Q: What does r2SCAN give for ScPd$_5$Sb (P4/mmm)?
A: The volume is 17 Å³/atom.

Q: What does PBEsol give for La$_8$As$_4$Sb$_3$P (I4/mmm) (+3% axial strain in the [001] direction)?
A: The volume is 31 Å³/atom.

In the lab, GeTe (Fm-3m) shows a volume of 27.16 Å³/atom (diffraction).
Q: What does rVV10 give for GeTe (germanium(II) telluride) (I4/mmm)?
A: The volume is 29 Å³/atom.

Q: What does LDA give for LuAuAg (I4mm)?
A: The volume is 19 Å³/atom.

Q: What does r2SCAN give for MgNiSn$_2$O$_6$ (R3) (alternating spin-up and spin-down (10$\bar{1}$0) planes)?
A: The volume is 11 Å³/atom.

Task: estimate the PBEsol result for Co$_3$Ni (P$\bar{6}$m2) (at p = 8 GPa).
Answer: volume 10 Å³/atom

Q: What does GFN1-xTB (tight binding) give for GeSi$_5$ (Fmm2)?
A: The volume is 23 Å³/atom.

Q: What does LDA give for CHCl$_3$ (trichloromethane) (P6$_3$) (at p = 3 GPa)?
A: The volume is 16 Å³/atom.

Q: What does LDA give for WSi (P213) (+4.5% uniaxial strain along [111])?
A: The volume is 14 Å³/atom.

Q: What does r2SCAN give for CdHgZn4O6 (P3m1)?
A: The volume is 13 Å³/atom.

Task: estimate the PBEsol result for Sc$_2$PtAl$_4$Si$_2$ (I4/mmm).
Answer: volume 17 Å³/atom

Experimentally, Ti2Pd (I4/mmm) has a volume of 16.00 Å³/atom (diffraction).
Task: estimate the PET-OMAD-S (machine-learned potential) result for C11b Ti$_2$Pd.
Answer: volume 16 Å³/atom

Task: estimate the r2SCAN result for Ru$_6$Cd$_5$P (Immm) (at p = 5 GPa).
Answer: volume 16 Å³/atom

Task: estimate the r2SCAN result for SrCaCu$_2$F$_8$ (I422).
Answer: volume 13 Å³/atom

Task: estimate the r2SCAN result for InGa$_6$As$_7$ (R3m) ((0001) plane strained biaxially by -2.4%).
Answer: volume 23 Å³/atom

Task: estimate the r2SCAN result for Pt3Si (C2/m) (-1% biaxial strain in the (100) plane).
Answer: volume 15 Å³/atom

Task: estimate the MACE-MPA-0 (machine-learned potential) result for TaRu2Al5 (I4/mmm).
Answer: volume 15 Å³/atom

Task: estimate the r2SCAN+SOC result for RhPt$_8$ (I4/mmm) (+0.75% axial strain in the [001] direction).
Answer: volume 15 Å³/atom

Q: What does PET-OMat-S (machine-learned potential) give for Ni3Cu7 (C2/m) (+1% biaxial strain in the (010) plane)?
A: The volume is 11 Å³/atom.

Task: estimate the rigid-ion Morse (force field) result for Ruddlesden–Popper Ba$_3$Zr$_2$O$_7$.
Answer: volume 16 Å³/atom

Q: What does PBEsol+U give for BeCdO$_2$ (I$\bar{4}$2d)?
A: The volume is 10 Å³/atom.

Task: estimate the r2SCAN+rVV10 result for ordered TiSe$_{1.5}$Te$_{0.5}$ (P$\bar{6}$m2).
Answer: volume 24 Å³/atom

Q: What does r2SCAN+rVV10 give for ScB$_2$N$_3$ (P6$_3$/m)?
A: The volume is 10 Å³/atom.

Task: estimate the PBEsol result for Bi2LaAlO6 (P4/mmm).
Answer: volume 14 Å³/atom